Calculated properties

Formula  Symmetry  Case  measured  Theory  Result
In4GaSb2As3  Cm  -1% biaxial strain in the (100) plane  -  r²SCAN  lattice constant a 22.89 Å; lattice constant b 4.343 Å; lattice constant c 6.145 Å; density 5.625 g/cm³; mean distance to the nearest neighbour 2.606 Å; shortest distance from Sb to its first shell of neighbours 2.645 Å
HfTa2W8  C2/m  +0.75% uniaxial strain along [001]  -  r²SCAN  lattice constant a 16.39 Å; lattice constant b 3.189 Å; lattice constant c 7.264 Å; density 18.26 g/cm³; mean distance to the nearest neighbour 2.747 Å; shortest distance from Ta to its first shell of neighbours 2.732 Å
rhombohedral PtSSe  R-3m, no. 166  R-3m order with 25% unlike pairs  -  r2SCAN+D3(BJ)  lattice constant a 3.623 Å; lattice constant c 32.04 Å; density 8.372 g/cm³; mean distance to the nearest neighbour 2.436 Å
chalcopyrite AgInSe2  I-42d  -  a = 6.102, c = 11.69 Å (chalcopyrite, 298 K), density 5.81 g/cm³ (chalcopyrite, X-ray)  HSE  lattice constant a 6.166 Å; lattice constant c 11.90 Å; density 5.590 g/cm³; mean distance to the nearest neighbour 2.622 Å; shortest distance from Ag to its first shell of neighbours 2.674 Å; longest distance from Ag to its first shell of neighbours 2.674 Å
triclinic Cr4Al11  P-1, no. 2  +3.6% uniaxial strain along [100]  -  GGA-PBEsol  lattice constant a 5.219 Å; lattice constant b 5.104 Å; lattice constant c 8.797 Å; density 3.795 g/cm³; mean distance to the nearest neighbour 2.513 Å; shortest distance from Al to its first shell of neighbours 2.463 Å
BiF3  P63/mmc  at 7.5 GPa  BiF3 (phase not stated) at ambient pressure: density 7.9 g/cm³  HSE  lattice constant a 4.011 Å; lattice constant c 7.054 Å; density 8.989 g/cm³; mean distance to the nearest neighbour 2.317 Å; shortest distance from Bi to its first shell of neighbours 2.316 Å; longest distance from Bi to its first shell of neighbours 2.612 Å
monoclinic AgCu2Sn4  C2/m, no. 12  -  -  r²SCAN  lattice constant a 12.96 Å; lattice constant b 4.268 Å; lattice constant c 5.572 Å; density 7.984 g/cm³; mean distance to the nearest neighbour 2.776 Å; β of the conventional cell 106.6 °
orthorhombic Ta2NbWSe8  Pmm2, no. 25  +4.5% biaxial strain in the (010) plane  -  r2SCAN+rVV10  lattice constant a 3.573 Å; lattice constant b 12.79 Å; lattice constant c 6.210 Å; density 7.436 g/cm³; mean distance to the nearest neighbour 2.604 Å; shortest distance from Ta to its first shell of neighbours 2.593 Å
rhombohedral V4TiC5  R-3m, no. 166  -  -  r²SCAN  lattice constant a 2.955 Å; lattice constant c 36.19 Å; density 5.673 g/cm³; mean distance to the nearest neighbour 2.079 Å; shortest distance from Ti to its first shell of neighbours 2.130 Å; longest distance from Ti to its first shell of neighbours 2.130 Å
trigonal V2Os  P-3m1, no. 164  -  -  r²SCAN  lattice constant a 4.160 Å; lattice constant c 2.684 Å; density 12.06 g/cm³; mean distance to the nearest neighbour 2.558 Å
Pt3Pd2Cu  P-3m1  at 9 GPa  -  r²SCAN  lattice constant a 2.713 Å; lattice constant c 13.29 Å; density 16.89 g/cm³; mean distance to the nearest neighbour 2.655 Å; shortest distance from Pd to its first shell of neighbours 2.713 Å; longest distance from Pd to its first shell of neighbours 2.779 Å
rhombohedral BaCa6  R-3, no. 148  -  -  GGA-PBEsol  lattice constant a 16.44 Å; lattice constant c 3.794 Å; density 2.119 g/cm³; mean distance to the nearest neighbour 3.748 Å
monoclinic CeWO4  C2/c, no. 15  -  -  GGA-PBEsol  lattice constant a 6.755 Å; lattice constant b 11.30 Å; lattice constant c 5.073 Å; density 8.458 g/cm³; mean distance to the nearest neighbour 1.979 Å; β of the conventional cell 128.1 °
hexagonal AgCuIn  P-6m2, no. 187  at 3 GPa  -  r²SCAN  lattice constant a 4.567 Å; lattice constant c 11.04 Å; density 9.534 g/cm³; mean distance to the nearest neighbour 2.646 Å; shortest distance from In to its first shell of neighbours 2.637 Å; longest distance from In to its first shell of neighbours 3.034 Å
hexagonal Ti6HfAl  P-6m2, no. 187  -  -  r²SCAN  lattice constant a 5.909 Å; lattice constant c 4.682 Å; density 5.779 g/cm³; mean distance to the nearest neighbour 2.893 Å
hexagonal CaZnSi  P63/mmc, no. 194  -0.75% biaxial strain in the (0001) plane  -  r²SCAN  lattice constant a 4.166 Å; lattice constant c 8.348 Å; density 3.535 g/cm³; mean distance to the nearest neighbour 2.665 Å; shortest distance from Zn to its first shell of neighbours 2.405 Å; longest distance from Zn to its first shell of neighbours 2.405 Å
orthorhombic ordered Ti3Te0.5S0.5  Amm2, no. 38  Amm2 order with 0% unlike pairs  -  r²SCAN  lattice constant a 8.057 Å; lattice constant b 3.437 Å; lattice constant c 9.692 Å; density 5.530 g/cm³; mean distance to the nearest neighbour 2.581 Å
V2W7  P-3m1  -  -  r²SCAN  lattice constant a 4.427 Å; lattice constant c 8.143 Å; density 16.69 g/cm³; mean distance to the nearest neighbour 2.704 Å
1T-NbS2  -  -1.5% uniaxial strain along [0001]  NbS2 (P-3m1): a = 3.42, c = 5.938 Å (film, 293 K, synchrotron powder XRD); unstrained NbS2 (rhombohedral, R3m): density 4.4 g/cm³ (298 K)  r2SCAN+D3(BJ)  lattice constant a 3.369 Å; lattice constant c 5.777 Å; density 4.593 g/cm³; mean distance to the nearest neighbour 2.470 Å; shortest distance from Nb to its first shell of neighbours 2.470 Å; longest distance from Nb to its first shell of neighbours 2.470 Å
zinc-blende MgSe  F-43m  -  MgSe (rock salt, Fm-3m): density 4.2 g/cm³  HSE  lattice constant a 5.954 Å; density 3.251 g/cm³; mean distance to the nearest neighbour 2.578 Å; shortest distance from Mg to its first shell of neighbours 2.578 Å; longest distance from Mg to its first shell of neighbours 2.578 Å
tetragonal V5Se4  I4/m, no. 87  at 8 GPa  -  r²SCAN  lattice constant a 9.106 Å; lattice constant c 3.260 Å; density 7.010 g/cm³; mean distance to the nearest neighbour 2.434 Å; shortest distance from Se to its first shell of neighbours 2.412 Å; longest distance from Se to its first shell of neighbours 2.615 Å
triclinic C4H5BrClN3  P-1, no. 2  -  -  HSE06+D3  lattice constant a 5.887 Å; lattice constant b 7.332 Å; lattice constant c 8.434 Å; density 2.038 g/cm³; mean distance to the nearest neighbour 1.236 Å; shortest distance from Br to its first shell of neighbours 1.869 Å
tetragonal Sm4SbSe3  I4/mmm, no. 139  -2% biaxial strain in the (001) plane  -  GGA-PBEsol  lattice constant a 5.945 Å; lattice constant c 12.12 Å; density 7.444 g/cm³; mean distance to the nearest neighbour 2.966 Å; shortest distance from Se to its first shell of neighbours 2.954 Å; longest distance from Se to its first shell of neighbours 3.030 Å
orthorhombic MoReS2Te2  Imm2, no. 44  -1.6% biaxial strain in the (001) plane  -  r²SCAN  lattice constant a 6.913 Å; lattice constant b 7.232 Å; lattice constant c 10.48 Å; density 7.625 g/cm³; mean distance to the nearest neighbour 2.488 Å; shortest distance from Te to its first shell of neighbours 2.782 Å
SrMnO3  R-3c  spins ferromagnetic  -  GGA-PBEsol  lattice constant a 5.367 Å; lattice constant c 13.03 Å; density 5.842 g/cm³; mean distance to the nearest neighbour 2.021 Å
orthorhombic Cs3NbO4  Imm2, no. 44  -  -  HSE  lattice constant a 6.657 Å; lattice constant b 9.160 Å; lattice constant c 7.064 Å; density 4.284 g/cm³; mean distance to the nearest neighbour 2.212 Å; shortest distance from Cs to its first shell of neighbours 2.787 Å
tetragonal LiLuCl4  I41/a, no. 88  -  -  r²SCAN  lattice constant a 6.352 Å; lattice constant c 12.95 Å; density 4.117 g/cm³; mean distance to the nearest neighbour 2.409 Å; shortest distance from Li to its first shell of neighbours 2.357 Å; longest distance from Li to its first shell of neighbours 2.357 Å
trigonal V2Pt2Se5Te3  P3m1, no. 156  spins alternating (0001) planes  -  rev-vdW-DF2  lattice constant a 3.744 Å; lattice constant c 22.34 Å; density 7.776 g/cm³; mean distance to the nearest neighbour 2.578 Å
TiRh  P4/mmm  -  a = 2.95, c = 3.36 Å (tetragonally distorted CsCl type); TiRh (phase not stated): density 8.31 g/cm³  r²SCAN  lattice constant a 2.941 Å; lattice constant c 3.413 Å; density 8.481 g/cm³; mean distance to the nearest neighbour 2.690 Å; shortest distance from Ti to its first shell of neighbours 2.690 Å; longest distance from Ti to its first shell of neighbours 2.941 Å
orthorhombic Cu3VSe2Te2  Cmm2, no. 35  Cmm2 order  -  HSE  lattice constant a 8.055 Å; lattice constant b 8.411 Å; lattice constant c 5.811 Å; density 5.523 g/cm³; mean distance to the nearest neighbour 2.409 Å
Ga2As2Se3Te3  P2/m  -1% uniaxial strain along [010]  -  r²SCAN  lattice constant a 6.760 Å; lattice constant b 3.871 Å; lattice constant c 10.16 Å; density 5.811 g/cm³; mean distance to the nearest neighbour 2.665 Å; shortest distance from Te to its first shell of neighbours 2.699 Å
monoclinic ordered In0.4Ga0.6P  Cm, no. 8  +1.2% uniaxial strain along [010]  -  HSE  lattice constant a 13.17 Å; lattice constant b 4.022 Å; lattice constant c 9.753 Å; density 4.385 g/cm³; mean distance to the nearest neighbour 2.404 Å; shortest distance from P to its first shell of neighbours 2.359 Å